First-principles data

At the r2SCAN meta-GGA level, BiSn3Nb12 (space group Fm-3) shows a shear modulus μ of 40 GPa and an elastic modulus of 112 GPa.

At the r2SCAN meta-GGA level, Au4Bi7YO18 (space group P1) shows a shear modulus μ of 36 GPa and an elastic modulus of 91 GPa.

At the r2SCAN meta-GGA level, CuCsTe2S2 (space group P2_12_12_1) shows a shear modulus μ of 5 GPa and an elastic modulus of 13 GPa.

At the r2SCAN meta-GGA level, HfLu4Ba4O12 (space group P-3) shows a shear modulus μ of 62 GPa and an elastic modulus of 160 GPa.

At the r²SCAN+rVV10 level, W3Ta2GeSi9 (space group I4mm) shows a shear modulus μ of 186 GPa and an elastic modulus of 434 GPa.

Experiment gives PbF2 (β, Fm-3m) a shear modulus of 22.7 GPa and a Young's modulus of 60.6 GPa. According to r²SCAN+rVV10, cotunnite-type PbF2 has a shear modulus μ of 18 GPa and an elastic modulus of 50 GPa.

At the r2SCAN meta-GGA level, Sc7LiB8O4 (space group P-3m1) shows a shear modulus μ of 124 GPa and an elastic modulus of 295 GPa.

According to r2SCAN meta-GGA, Be3As2Se2 (space group I4_1/amd) has a shear modulus μ of 57 GPa and an elastic modulus of 137 GPa.

At the GGA-PBEsol level, PdMgAs (space group I4/mmm) shows a shear modulus μ of 31 GPa and an elastic modulus of 85 GPa.

In the lab, HgSe (F-43m) shows a shear modulus of 14.8 GPa (isotropic average of measured elastic constants). According to r²SCAN+D4, HgSe (space group P-3m1) has a shear modulus μ of 10 GPa and an elastic modulus of 26 GPa.

At the r2SCAN meta-GGA level, Co4FeMn4Ti3Ge4 (space group R3m) shows a shear modulus μ of 109 GPa and an elastic modulus of 266 GPa.

According to r2SCAN meta-GGA, Zr6ScN8 (space group Fm-3m) has a shear modulus μ of 170 GPa and an elastic modulus of 412 GPa.

According to GGA-PBEsol, Ga2Nb3Ti3 (space group R32) has a shear modulus μ of 53 GPa and an elastic modulus of 142 GPa.

According to r2SCAN meta-GGA, SnIrHf (space group F-43m) has a shear modulus μ of 50 GPa and an elastic modulus of 137 GPa.

According to r2SCAN meta-GGA, IrNi4Ta2 (space group C2/m) has a shear modulus μ of 94 GPa and an elastic modulus of 251 GPa.

According to GGA-PBEsol, AgO (space group C2/c) has a shear modulus μ of 21 GPa and an elastic modulus of 57 GPa.

According to r²SCAN+U, Ta2Ti2Cu3O12 (space group Pn-3) has a shear modulus μ of 117 GPa and an elastic modulus of 301 GPa.

At the r2SCAN meta-GGA level, MgSc5S6 (space group P-3m1) shows a shear modulus μ of 57 GPa and an elastic modulus of 144 GPa.

According to r2SCAN meta-GGA, MoN2 (space group P-6m2) has a shear modulus μ of 218 GPa and an elastic modulus of 541 GPa.

According to GGA-PBEsol, Ta3TiN4 (space group P-6m2) has a shear modulus μ of 223 GPa and an elastic modulus of 546 GPa.

According to r2SCAN meta-GGA, Pd9Sr2Sb3 (space group C2/c) has a shear modulus μ of 33 GPa and an elastic modulus of 88 GPa.

At the r2SCAN meta-GGA level, Bi3Rh2CoHf3 (space group I-4m2) shows a shear modulus μ of 61 GPa and an elastic modulus of 159 GPa.

At the r²SCAN+U+rVV10 level, Mg3CuO4 (space group I4_1/acd) shows a shear modulus μ of 108 GPa and an elastic modulus of 268 GPa.

At the r2SCAN meta-GGA level, AlGaF6 (space group R-3) shows a shear modulus μ of 59 GPa and an elastic modulus of 123 GPa.

According to r2SCAN meta-GGA, ReFeB (space group Pnma) has a shear modulus μ of 136 GPa and an elastic modulus of 354 GPa.

At the r2SCAN meta-GGA level, ZrBa2PoO6 (space group Fm-3m) shows a shear modulus μ of 78 GPa and an elastic modulus of 197 GPa.

At the r²SCAN+rVV10 level, SnBaLi2S4 (space group I-42m) shows a shear modulus μ of 22 GPa and an elastic modulus of 56 GPa.

According to r2SCAN meta-GGA, IrRh2 (space group I4_1/amd) has a shear modulus μ of 184 GPa and an elastic modulus of 462 GPa.

At the r²SCAN+rVV10 level, ErCl3 (space group C2/m) shows a shear modulus μ of 6 GPa and an elastic modulus of 16 GPa.

At the r²SCAN+U level, V2BaO6 (space group C2) shows a shear modulus μ of 11 GPa and an elastic modulus of 30 GPa.

At the r2SCAN meta-GGA level, Cs3KRe2N6 (space group Aem2) shows a shear modulus μ of 14 GPa and an elastic modulus of 37 GPa.

According to r2SCAN meta-GGA, Al2Au2SrBa2O5 (space group P1) has a shear modulus μ of 36 GPa and an elastic modulus of 93 GPa.